Task: estimate the PBEsol result for Ti4AlGeC2 in P-6m2, no. 187 (+1.2% biaxial strain in the (0001) plane).
Answer: electronic density of states near the Fermi level (within about 0.2 eV) 0.390 states/eV per atom

Task: estimate the PBEsol result for Sn2HfGeN4 in Cm, no. 8 (remark: doubtful).
Answer: enthalpy of formation -0.39 eV/atom

Task: estimate the PBE result for PtGe4STe4 in Cm, no. 8.
Answer: computed VBM–CBM gap 0.00 eV

Task: estimate the PW91+SOC result for a sheet of HfTiSe4 (+4% uniaxial strain along a shortest lattice vector) (remark: doubtful).
Answer: electronic density of states near the Fermi level (within about 0.2 eV) 0.107 states/eV per atom

Q: What does PBEsol give for Ga2AsP in Cm, no. 8 (+1% uniaxial strain along [001])?
A: The mh* (harmonic average over directions) is 0.170 mₑ, the ΔE vs. the undeformed cell is 0.982 meV per atom and the σ (uniaxial, tension positive) is 1.577 GPa.

Q: What does PBEsol give for Mg2CdZn5O8 in Cm, no. 8 (+0.5% biaxial strain in the (001) plane)?
A: The CBM effective mass is 0.18 mₑ.

Q: What does PBE+rVV10L give for Ag4PdNiSn2 in Pm, no. 6 (-1% biaxial strain in the (001) plane)?
A: The electronic density of states near the Fermi level (within about 0.2 eV) is 0.406 states/eV per atom.

Task: estimate the r²SCAN result for NbO2 in Pnma, no. 62 (on the lattice of VO2).
Answer: computed VBM–CBM gap 0.00 eV
When unstrained NbO2 (I41/a) is measured, the band gap is 0.88 eV.

Task: estimate the WC result for TiHfRu2N2 in P4mm, no. 99.
Answer: electronic density of states near the Fermi level (within about 0.2 eV) 1.178 states/eV per atom

Task: estimate the PET-OMat-S (machine-learned potential) result for ZrIr4Hg in F-43m, no. 216.
Answer: enthalpy of formation -0.20 eV/atom

Task: estimate the rev-vdW-DF2 result for TiSnTe4 in P2/m, no. 10.
Answer: ρ 6.277 g/cm^3, average nearest-neighbor distance ⟨dNN⟩ 2.809 Å, unit-cell parameter a 6.299 Å, lattice parameter b 3.876 Å, lattice constant c 7.346 Å and angle between the a and c axes of the conventional cell 93.08 degrees

Q: What does PBE give for TaWMo2P4 in Pmm2, no. 25 (+0.8% biaxial strain in the (001) plane)?
A: The electronic density of states near the Fermi level (within about 0.2 eV) is 0.385 states/eV per atom, the ΔE vs. the undeformed cell is 2.534 meV per atom and the mean in-plane stress (negative in compression) is 3.465 GPa.

Task: estimate the PET-OMAD-S (machine-learned potential) result for ferroelectric LiTaO3 in R3c, no. 161 (+1.2% biaxial strain in the (11-20) plane).
Answer: average volume per atom 10.7 Å³/atom
When unstrained LiTaO3 (R3c) is measured, the volume is 10.57 Å³/atom (293 K, diffraction).

Task: estimate the RPBE+U result for HfSiO4 in Cmmm.
Answer: computed VBM–CBM gap 1.86 eV
Measurements on HfSiO4 (amorphous) find a band gap of 6.0 eV.

Task: estimate the HSE06 result for NaBiTi2O6 in P4/mmm.
Answer: computed VBM–CBM gap 3.42 eV
Measurements on NaBiTi2O6 (alloy, R3c) find a band gap of 3.26 eV (diffuse reflectance).

Task: estimate the PBE result for tetragonal BaTiO3 in P4mm (-0.5% uniaxial strain along [100]).
Answer: CBM effective mass 0.66 mₑ
Measurements on unstrained BaTiO3 (P4mm) find an electron mass of 6.5 m_e.